Simulation summary

crystal; symmetry; case; method; remark; result; measured
TiSiO4 (titanium orthosilicate); No. 113; (100)-oriented surface, 10.9 Å film; DFT (r2SCAN); -; electron affinity 5.70 eV; -
Cu2Ru3TaTi4; No. 160; -; PET-OMAD-S (machine-learned potential); -; "shear modulus (Hill average) 38.30 GPa; Young's modulus (Hill average) 107.3 GPa; elastic constant C11 252.1 GPa; elastic constant C12 152.5 GPa; elastic constant C13 134.5 GPa; elastic constant C33 270.1 GPa"; -
LaMg2Pt2 (100) surface; No. 139; 6.1 Å film; DFT (PBEsol); -; surface energy 1.18 J/m2; -
Al3Ga4InP6Sb2; No. 6; -; DFT (r2SCAN); -; formation energy -0.45 eV/atom; -
Hf6NiSe2; No. 189; -; DFT (r2SCAN); -; volume 18.7 Å³/atom; -
AuCa3Pd2 (010) surface; No. 65; 7.4 Å film; DFT (PBEsol); -; surface energy 0.84 J/m2; -
AlAsB2P2; No. 5; -; DFT (r2SCAN); -; formation energy -0.27 eV/atom; -
BaNi3Ga2; P-1; (001) surface, 13.9 Å film; HSEsol; -; calculated band gap 0.00 eV; -
BaIr2Sn2 (100) surface; No. 129; 6.8 Å film; DFT (r2SCAN); -; "mean distance to the nearest neighbour 2.758 Å; distance between the film's outermost nuclei 4.885 Å; shortest distance between two atoms 2.555 Å"; -
AsRhSr (001) surface; No. 198; 9.7 Å film; DFT-LDA; doubtful: it includes the strain energy of another functional's geometry; surface energy 1.13 J/m2; -
In3Zn2 (100) surface; No. 127; 3.6 Å film; hybrid DFT (HSE06); doubtful: it includes the strain energy of another functional's geometry; surface energy 0.58 J/m2; -
IrScSn; No. 129; -; LAK; -; density of states within about 0.4 eV of the Fermi level 0.296 states/eV per atom; -
Pt9YZr2; No. 123; V_Pt⁰ (site 3 of 4), 24-atom cell, from the pure elements; hybrid DFT (HSE06); doubtful: it includes the strain energy of another functional's geometry; formation energy 2.61 eV; -
Si11Ge; C2; -; DD-RSH-CAM; -; calculated band gap 1.29 eV; -
Co3Fe2NiPt2; No. 5; B_Ni, 1 in 4; hybrid DFT (HSE06); doubtful: the cells may be in different spin or electronic states, so their differences needn't come from the stated change; "density of states within about 0.4 eV of the Fermi level 0.364 states/eV per atom; spin polarisation near the Fermi level -44.57 %; net spin moment of the cell 52.88 μB; largest spin moment on one atom 3.382 μB"; -
Nb2W (001) surface; No. 139; 14.6 Å film; DFT-LDA; -; calculated band gap 0.00 eV; -
MoTe2 (molybdenum(IV) telluride); No. 187; two-dimensional structure, 2 layers; LAK; -; electron affinity 3.69 eV; MoTe2 (P63/mmc): electron affinity 4.14 eV (film, 5.6 nm, UPS valence edge combined with the Tauc gap)
AgAl3 (001) surface; No. 129; 15.8 Å film; DFT (r2SCAN); -; work function 4.75 eV; -
AuSbSr2; No. 225; V_Au⁰, 32-atom cell; DFT-LDA; doubtful; "net spin moment of the cell 0.384 μB; largest spin moment on one atom 0.005 μB"; -
ZnV2O6 (zinc metavanadate); No. 38; -; PBEsol+U; -; "shear modulus (Hill average) 16.70 GPa; Young's modulus (Hill average) 46.64 GPa; Poisson's ratio (Hill average) 0.397; longitudinal speed of sound in a polycrystal 5.496 km/s; transverse speed of sound in a polycrystal 2.275 km/s"; -
C2CsO2; No. 12; V_O⁰, 40-atom cell; TASK; -; "calculated widest gap near the Fermi level 2.780 eV; calculated gap between filled and empty levels 2.780 eV"; -
Al4Ru5Ti (110) surface; No. 123; 8.5 Å film; DFT (PBEsol); -; work function 4.74 eV; -
MoSSe2TeW; No. 156; Sb_Se (site 2 of 4), 1 in 12; DFT-LDA; doubtful; "net spin moment of the cell 0.000 μB; largest spin moment on one atom 0.000 μB"; -
IrO4Ti (110) surface; No. 109; 6.9 Å film; SevenNet-0 (machine-learned potential); -; surface energy 0.84 J/m2; -
CaCu3Ge4O12; Im-3; -; hybrid DFT (HSE06); -; "lattice constant a 7.211 Å; density 6.317 g/cm³; mean distance to the nearest neighbour 1.940 Å; mean distance from Ge to its 6 nearest neighbours 1.898 Å"; a = 7.202 Å
PtSe6TiV; No. 8; -; HSE06+D3(BJ); doubtful: the run may have ended in a false, metastable or unconverged electronic or spin state; calculated band gap 0.00 eV; -
AlNb14Ti; No. 123; V_Nb⁰ (site 3 of 5), 32-atom cell; hybrid DFT (HSE06); -; density of states within about 0.4 eV of the Fermi level 0.975 states/eV per atom; -
AgSSe2SrY; No. 63; -; DFT (PBEsol); -; bulk modulus 56 GPa; -
GaSb (gallium(III) antimonide); No. 166; (11-20)-oriented surface, 8.7 Å film; DFT-LDA; -; electron affinity 4.28 eV; GaSb (cubic, F-43m): electron affinity 4.06 eV (300 K)
ordered PbSe0.5Te0.5; No. 31; Sb_Te, 1 in 8; DFT (r2SCAN); -; "calculated widest gap near the Fermi level 0.586 eV; calculated gap between filled and empty levels 0.000 eV"; undoped PbSe0.5Te0.5 (alloy, Fm-3m): band gap 0.3 eV (300 K, optical gap)
InMgN3Si; No. 9; Al_Si, 1 in 8; DFT (PBEsol); doubtful: the cell isn't fully relaxed; substitution energy 2.17 eV; -
Tl2ZnSiTe4; I-42m; (100) surface, 4.2 Å film; vdW-DF2; doubtful: it includes the strain energy of another functional's geometry; surface energy 0.22 J/m2; -